DFT results

DFT (PBE) gives In$_{4}$PN$_{3}$ (P$\bar{4}$3m, no. 215) a volume of 18.6 A^3/atom.
DFT (r2SCAN) predicts that Pb2ZrTiO6 (Pmm2) has a volume of 13.8 A^3/atom.
rigid-ion Morse (force field) predicts that ordered Sn$_{0.25}$Ge$_{0.75}$O$_{2}$ (P3m1, no. 156) has a volume of 22.6 A^3/atom.
DFT (PBE) predicts that β-brass (CuZn) has a volume of 13.1 A^3/atom. Measurements on CuZn (Pm-3m) find a volume of 12.77 Å³/atom (diffraction).
DFT (PBE) predicts that HgZn$_{2}$SeTe$_{2}$ (P3m1, no. 156) (at a pressure of 6 GPa) has a volume of 26.7 A^3/atom.
PET-MAD-S 1.6 (machine-learned potential) predicts that MgPb$_{4}$Se$_{2}$Te$_{3}$ (I$\bar{4}$m2, no. 119) has a volume of 39.8 A^3/atom.
PET-MAD-S 1.6 (machine-learned potential) gives HfTaMoC$_{3}$ (P$\bar{3}$m1, no. 164) (uniaxially strained by -0.75% along [11$\bar{2}$0]) a volume of 11.2 A^3/atom.
PET-OMAD-S (machine-learned potential) predicts that Sc2In2AlN5 (R3m) (-1.5% uniaxial strain along [0001]) has a volume of 11.0 A^3/atom.
PBE+U predicts that Ba3RhCrO6 (R-3c) has a volume of 15.3 A^3/atom.
PET-OMat-S+D3(BJ) (machine-learned potential) gives Tl$_{8}$C$_{4}$Te$_{2}$SeS (R3m, no. 160) a volume of 25.2 A^3/atom.
DFT (r2SCAN) predicts that YScO3 (R-3c) has a volume of 12.5 A^3/atom.
PET-MAD-S 1.6 (machine-learned potential) predicts that Ti$_{3}$MoSi$_{4}$ (Pmmm, no. 47) has a volume of 14.4 A^3/atom.
DFT (PBE) predicts that HfZrTiN$_{3}$ (P3m1, no. 156) (uniaxially strained by -0.5% along [0001]) has a volume of 11.2 A^3/atom.
DFT (PBE) gives HfZr2TiO8 (I-4) (+1% biaxial strain in the (110) plane) a volume of 11.3 A^3/atom.
MACE-MPA-0 (machine-learned potential) predicts that Na$_{2}$CdSnSe$_{4}$ (I$\bar{4}$2m, no. 121) has a volume of 26.5 A^3/atom.
DFT (LDA) gives ordered Ga$_{0.2}$Al$_{0.8}$Sb (R3m, no. 160) (+1.5% (0001) biaxial strain) a volume of 28.9 A^3/atom.
PET-OMat-S (machine-learned potential) predicts that PtPd$_{5}$ (Pmmm, no. 47) has a volume of 15.3 A^3/atom.
PBE+D3(BJ) gives WMoS2Te2 (P-6m2) (-0.5% uniaxial strain along [0001]) a volume of 20.3 A^3/atom.
DFT (PBEsol) predicts that ordered PbS$_{0.2}$Se$_{0.8}$ (I4/mmm, no. 139) has a volume of 27.9 A^3/atom.
SevenNet-l3i5 (machine-learned potential) predicts that KNaNiF$_{4}$ (I4mm, no. 107) has a volume of 14.6 A^3/atom.
PBE+rVV10L predicts that hexagonal close-packed Al has a volume of 16.6 A^3/atom. As measured, Al (Fm-3m) has a volume of 16.41 Å³/atom (diffraction).
PET-OMat-S (machine-learned potential) predicts that InBN$_{2}$ (R3m, no. 160) has a volume of 10.8 A^3/atom.
DFT (PBEsol) predicts that ordered Hf$_{0.5}$Zr$_{0.5}$N (C2, no. 5) has a volume of 11.6 A^3/atom.
DFT (PBEsol) predicts that EuFe2As2 (I4/mmm) has a volume of 16.0 A^3/atom. When it is measured, the volume is 18.50 Å³/atom (diffraction).
DFT (PBEsol) gives brownmillerite Ba$_{2}$In$_{2}$O$_{5}$ (uniaxially strained by -1.5% along [100]) a volume of 16.8 A^3/atom. As measured, unstrained Ba2In2O5 (Ima2) has a volume of 16.97 Å³/atom (diffraction).
DFT (r2SCAN) gives CoPdSi$_{2}$ (P2$_{1}$, no. 4) (+1% (100) biaxial strain) a volume of 12.3 A^3/atom.
PET-OMat-S (machine-learned potential) predicts that RuNi$_{2}$Pb (Fm$\bar{3}$m, no. 225) has a volume of 14.6 A^3/atom.
DFT (PBE) predicts that Er$_{2}$CoSi$_{2}$ (C2/m, no. 12) has a volume of 18.3 A^3/atom. In experiments on it, the volume is 18.35 Å³/atom (diffraction).
SevenNet-0 (machine-learned potential) predicts that W3MoO12 (P4) (+1% uniaxial strain along [001]) has a volume of 14.5 A^3/atom.
DFT (r2SCAN) predicts that ordered Sn$_{0.5}$Si$_{0.5}$O$_{2}$ (Pc, no. 7) (-1% (001) biaxial strain) has a volume of 15.4 A^3/atom.
DFT (LDA) gives RbGeI3 (Pm-3m) (at 1.5 GPa) a volume of 36.1 A^3/atom. Measurements on RbGeI3 (Pm-3m) at ambient pressure find a volume of 43.07 Å³/atom (diffraction).
PBE+D4 predicts that KZnP (P63/mmc) (-1% biaxial strain in the (0001) plane) has a volume of 23.8 A^3/atom. In experiments on unstrained KZnP (P63/mmc), the volume is 24.48 Å³/atom (diffraction).